Within DFT (r2SCAN), the (11-20) surface of V4InGaC2 in No. 187 (film thickness 7.4 Å) is found to have an electron work function of 3.85 eV. Within DFT (r2SCAN), a neutral Va(Ir) center (site 2 of 2) in Ti6Ir7Al16 in No. 225 (29-atom supercell, referenced to the pure elements) is found to have a formation enthalpy of 3.71 eV. Within PET-MAD-S 1.6 (machine-learned potential), a neutral Pb vacancy (site 1 of 2) in Pb2CdSnTe4 in R3m (32-atom cell, from the pure elements) is found to have a formation enthalpy of 1.18 eV. A neutral Ca(As) center in CaYNi2As2 in No. 194 (36-atom supercell, referenced to the pure elements) was studied in PET-OMat-S (machine-learned potential), where its formation enthalpy equals 3.88 eV. Within r2SCAN+rVV10+SOC, the (100) surface of LaCuAuGe2 in No. 119 (film thickness 10.7 Å) is found to have an electron work function of 4.05 eV. Within hybrid DFT (HSE06), the (010) surface of NaHClBr in Cm (4.4 Å film) is found to have an electron affinity of 2.00 eV. Within DFT (PBEsol), Ta4Nb5Rh in No. 123 is found to have a second-order elastic constant C33 of 281.2 GPa, a second-order elastic constant C44 of 48.03 GPa, a Poisson's ratio (Hill) of 0.386, an isotropic aggregate VP of 4.647 km/s, a polycrystalline shear wave velocity of 2.000 km/s and a θD^el of 260.8 K. The (100) surface of TiWO3 in No. 12 (film thickness 5.2 Å) was studied in DFT (r2SCAN), where its average nearest-neighbor distance equals 1.962 Å, its distance between the top and bottom atomic planes of the slab equals 4.723 Å and its separation of the closest pair of atoms equals 1.788 Å. Within hybrid DFT (HSE06), a (11-20) film of MgCuAs (≈8-Å-thick layer with the outermost Mg substituted by Zn, indices in the ordered crystal's lattice basis) is found to have an electron affinity of 4.27 eV. The (100) surface of MgLa2Y in C2/m (13.1 Å film) was studied in HISS, where its electron work function equals 3.02 eV. Within PBEsol+D3, Cu4SnPb7 in No. 215 (remark: doubtful: it includes the strain energy of another functional's geometry) is found to have a formation enthalpy of 0.18 eV/atom. Zr3Ti2Ag in No. 123 was studied in HSE12, where its computed energy gap equals 0.00 eV. Within hybrid DFT (HSE06), the (001) surface of Pt2Cu in No. 139 (film thickness 5.6 Å) is found to have an electron work function of 5.93 eV. A S(F) center in LuF3 in No. 221 (1/24 substitution) was studied in optB88-vdW (remark: doubtful: it includes the strain energy of another functional's geometry), where its ΔE_sub equals 5.32 eV. Within DFT (r2SCAN), the (010) surface of MgCdHgTe3 in No. 8 (film thickness 4.6 Å) is found to have a surface energy per unit area of 0.22 J/m^2. Cd5S2Se2Te in No. 8 was studied in hybrid DFT (HSE06), where its computed largest energy gap near the Fermi level equals 1.217 eV and its computed ε(lowest unoccupied) − ε(highest occupied) equals 1.217 eV. A sheet of RhTeBr in No. 11 (2-layer slab) was studied in rVV10, where its electron affinity equals 5.60 eV. As measured, undoped ZnSnO3 (R-3) has an optical gap of 3.7 eV (at an unstated temperature, by optical absorption). Within hybrid DFT (HSE06), a Nb(Zn) center in ilmenite ZnSnO3 (1/8 substitution) is found to have a computed largest energy gap near the Fermi level of 1.885 eV and a computed ε(lowest unoccupied) − ε(highest occupied) of 0.000 eV. The (11-20) surface of Na2CdSTe in P3m1 (4.6 Å film) was studied in hybrid DFT (HSE06), where its computed direct band gap equals 2.815 eV. The (101) surface of CaY5Ru4 in P4/mmm (10.0 Å film) was studied in rMS-RPBEl, where its computed energy gap equals 0.00 eV. Within DD-r2SCANH, V substituting for Y in CaY2O4 in Cmcm (1 in 8) is found to have a computed largest energy gap near the Fermi level of 4.700 eV, a computed ε(lowest unoccupied) − ε(highest occupied) of 4.700 eV, a total spin moment ms of the cell of 2 μB and a max. atomic spin moment ms of 1.655 μB. Within rev-vdW-DF2, a (100) film of Sr2In2O5 (about 14 Å thick (on the ordered crystal's own axes), with Pb for the outermost Sr) is found to have a computed direct band gap of 2.208 eV. The (100) surface of Cd2ZnTe3 in No. 5 (film thickness 20.2 Å) was studied in DFT (r2SCAN), where its surface energy per unit area equals 0.28 J/m^2. CaMg6Zn6 in P6/mmm was studied in DFT (r2SCAN), where its formation enthalpy equals -0.14 eV/atom.